Simulation summary

With r2SCAN+U, we obtain for rhombohedral K2Ni2(TeO3)3 [R3m] an average volume per atom of 16 A^3/atom. In experiments on Sr2CaMoO6 (P21/c), the volume is 13.79 Å³/atom (diffraction). Calculations on Sr2CaMoO6 [Pmmn] with r²SCAN yield an average volume per atom of 14 A^3/atom. With HSE, we obtain for Tl2Lu2CdTe5 [P3m1] an average volume per atom of 34 A^3/atom. Experiment gives CsClO4 (F-43m) a volume of 21.01 Å³/atom (diffraction). With GGA-PBE, we obtain for cubic CsClO4 an average volume per atom of 22 A^3/atom. Calculations on hexagonal Zr3Ti2Sn3C [P6_3/mcm] with GGA-PBEsol yield an average volume per atom of 18 A^3/atom. Calculations on tetragonal TlAuTe [P4/nmm] with r²SCAN yield an average volume per atom of 30 A^3/atom. With r²SCAN, we obtain for TaNF [C2] an average volume per atom of 13 A^3/atom. With r2SCAN+rVV10, we obtain for tetragonal Na2Cu4OSe2 [I4/mmm] an average volume per atom of 16 A^3/atom. Calculations on orthorhombic Cs3Pd2O4 [Cmcm] with r2SCAN+rVV10 yield an average volume per atom of 21 A^3/atom. With GGA-PBE, we obtain for Mg5Be3B12 [P2/m] an average volume per atom of 9 A^3/atom. With rev-vdW-DF2, we obtain for orthorhombic LuSBr [Pmmn] an average volume per atom of 28 A^3/atom. Calculations on monoclinic KGaRuO4 [C2] with GGA-PBE yield an average volume per atom of 17 A^3/atom. Calculations on trigonal GeAs4Te5 [P3m1] with r2SCAN+rVV10 yield an average volume per atom of 28 A^3/atom. Calculations on tetragonal Cu2FeI4 [I-42m] with r2SCAN+U yield an average volume per atom of 32 A^3/atom. Calculations on rhombohedral CaPb2WO6 [R3] with r²SCAN yield an average volume per atom of 14 A^3/atom. Calculations on tetragonal TaMo2B2 [P4/mbm] with GGA-PBE yield an average volume per atom of 12 A^3/atom. With r²SCAN, we obtain for orthorhombic Hf3Os2IrGe3 [Ima2] an average volume per atom of 16 A^3/atom. With r2SCAN+rVV10, we obtain for monoclinic KAgHg(CN)3 [C2/m] an average volume per atom of 19 A^3/atom. With rev-vdW-DF2, we obtain for rhombohedral AlSbO3 [R-3] an average volume per atom of 14 A^3/atom. With r2SCAN+U, we obtain for Cs2FeO3 [Cmcm] an average volume per atom of 22 A^3/atom. With r²SCAN, we obtain for Cs2V5O13 [I4mm] an average volume per atom of 18 A^3/atom. With GGA-PBE, we obtain for orthorhombic CaMgAg [Pnma] an average volume per atom of 25 A^3/atom. Calculations on cubic Nb2VRe [Fm-3m] with r²SCAN yield an average volume per atom of 16 A^3/atom. When La5Pb3I (P63/mcm) is measured, the volume is 31.68 Å³/atom (293 K, diffraction). Calculations on La5Pb3I [P63/mcm] with r2SCAN+rVV10 yield an average volume per atom of 33 A^3/atom.